PBEsol run on Li3Al in I4/mmm finished: volume = 16.9 Å³/atom
PBEsol run on Ga3In2Sb5 in R3m finished: volume = 31.0 Å³/atom
optB88-vdW run on TaNbO5 in I4mm finished: volume = 19.2 Å³/atom
SevenNet-l3i5+D3(BJ) (machine-learned potential) run on Na2TaNbO6 in R3 finished: volume = 12.1 Å³/atom
PBEsol run on copper indium sulfide in P3m1 finished: volume = 20.8 Å³/atom; vs experiment: CuInS2 (I-42d): volume 21.04 Å³/atom (diffraction)
PBE run on InSc3O6 in Cm, +3.6% biaxial strain parallel to (010) finished: volume = 13.3 Å³/atom
PET-OMAD-S (machine-learned potential) run on zinc(II) oxide finished: volume = 11.8 Å³/atom; vs experiment: volume 11.80 Å³/atom (diffraction)
r2SCAN run on Sc2InGaS6 in R3 finished: volume = 20.9 Å³/atom
PBE run on Li2AgIn in F-43m finished: volume = 17.7 Å³/atom; vs experiment: volume 17.74 Å³/atom (diffraction)
BLYP run on La2RhZn in P4/mmm finished: volume = 26.3 Å³/atom
PBE run on LaScGa2O6 in P4/mmm finished: volume = 11.4 Å³/atom
r2SCAN run on ZrTiTa2Si2 in Amm2, at 12 GPa finished: volume = 15.8 Å³/atom